DFT results

With MS0, we obtain for B2 ScZn in Pm-3m a cell volume per atom of 19 Å³/atom. Experimentally, it has a volume of 18.80 Å³/atom (diffraction).
With r²SCAN, we obtain for ZrHf3CN3 in Pm-3m a cell volume per atom of 12 Å³/atom.
With HSE06, we obtain for Ti6Cd2Cu in Fmmm a cell volume per atom of 17 Å³/atom.
Calculations on VInCaF6 in P312 (ε_[0001] = -1.5%, uniaxial) with HSE06 yield a cell volume per atom of 18 Å³/atom.
Calculations on Rb2PdF5 in P4/mmm (-1.2% biaxial strain in the (100) plane) with r2SCAN+SOC yield a cell volume per atom of 19 Å³/atom.
With PET-OMat-S (machine-learned potential), we obtain for In2ScN3 in Imm2 a cell volume per atom of 16 Å³/atom.
With PBEsol, we obtain for ordered SiTe1.5S0.5 in C2 a cell volume per atom of 30 Å³/atom.
With PET-OMAD-S (machine-learned potential), we obtain for Al3PtRu2 in Cmmm (at 4.5 GPa) a cell volume per atom of 13 Å³/atom.
With mBEEF, we obtain for Ga2RhSc3 in P4/mmm (remark: doubtful: the cell isn't fully relaxed) a cell volume per atom of 18 Å³/atom.
Calculations on Al2GaAs3 in I-4m2 (ε_biax = +2.4% in the (110) plane) with PET-OMAD-S (machine-learned potential) yield a cell volume per atom of 23 Å³/atom.
With MACE-MPA-0 (machine-learned potential), we obtain for GaAl3P2Bi2 in R3m (-0.75% biaxial strain in the (0001) plane) a cell volume per atom of 26 Å³/atom.
With HSEsol, we obtain for NiPdSi2 in Pmm2 a cell volume per atom of 12 Å³/atom.
Calculations on CsRbPb2Br6 in Pmn21 with rMS-RPBEl (remark: doubtful: it relaxed to a cell whose proportions differ from the given one's by over 8%) yield a cell volume per atom of 43 Å³/atom.
Calculations on Ti2ZrS2Se4 in P3m1 with rVV10 yield a cell volume per atom of 23 Å³/atom.
With MACE-MPA-0 (machine-learned potential), we obtain for NbIrAgPt in Pmmm a cell volume per atom of 16 Å³/atom.
With r²SCAN, we obtain for ZnPdRhLi in F-43m a cell volume per atom of 13 Å³/atom.